Computed values

formula; symmetry; case; functional; remark; result; expt.
2H-CuAlO2; P63/mmc; -; LDA; -; atomic volume 10 Å^3/atom; volume = 9.99 Å³/atom (diffraction)
AgNaSn₂I₆; R3, no. 146; -; PBEsol; -; total (electronic + ionic) dielectric constant 28; -
Ir5Pt3; P4/mmm; -; optB88-vdW; -; computed Eg 0.0 eV; -
AgTlTe; Pnma, no. 62; (001) biaxial strain, ε = -0.8%; PBEsol; -; atomic volume 27 Å^3/atom; unstrained AgTlTe (Pnma): volume = 27.44 Å³/atom (diffraction)
Li₂RaGeSe₄; I4̄2m, no. 121; (001) biaxial strain, ε = -1.6%; r2SCAN; without LO-TO splitting; highest Γ-point phonon frequency 307 cm^-1; -
Sn4S7Se; R3m; at 6 GPa; PBEsol; without LO-TO splitting; highest Γ-point phonon frequency 335 cm^-1; -
Mg6PtGa2; P-62m; -; MS-B86bl; -; D(E) averaged from about 0.2 eV below to about 0.2 eV above EF 0.326 states/eV per atom; -
Rb₂CdF₆; Fm3̄m, no. 225; -; PBEsol; -; E_f -1.9 eV atom⁻¹; -
ordered Mg₀.₅Cd₀.₅S; Pc, no. 7; -; optPBE-vdW; -; E_f -1.1 eV atom⁻¹; -
Pt₃Al; Pm3̄m, no. 221; (001) biaxial strain, ε = -3.6%; r2SCAN; -; atomic volume 14 Å^3/atom; -
ordered Mg₀.₅Cd₀.₅O; R3̄m, no. 166; -; RPA@r2SCAN; -; E_f -2.1 eV atom⁻¹; -
L12 ZrPt₃; Pm3̄m, no. 221; (001) biaxial strain, ε = +1.5%; r2SCAN+rVV10; -; "D(E) averaged from about 0.2 eV below to about 0.2 eV above EF 0.132 states/eV per atom; strain-induced change in total energy 7.833 meV atom⁻¹; mean biaxial stress (tension positive) 5.050 GPa"; -
NiPtAl4; P4/mmm; -; HISS; -; atomic volume 16 Å^3/atom; -
MgHgS2; R3m; -; PBEsol; doubtful; "mean clamped-ion dielectric constant 6.986; orientation-averaged phonon thermal conductivity at 300 K 3.686 W/mK; lattice thermal conductivity perpendicular to the c axis at 300 K 4.505 W/mK; κL along the c axis at 300 K 2.049 W/mK; directionally averaged lattice thermal conductivity at 300 K without isotope scattering 3.737 W/mK; polarization-averaged long-wavelength refractive index 2.643"; -
V₂Cu₃Zn; P4/mmm, no. 123; -; r2SCAN; -; E_f 0.1 eV atom⁻¹; -
ScHfSbO₆; P312, no. 149; -; HSE06+BSE; -; n at 589 nm including e–h interaction 2.170; -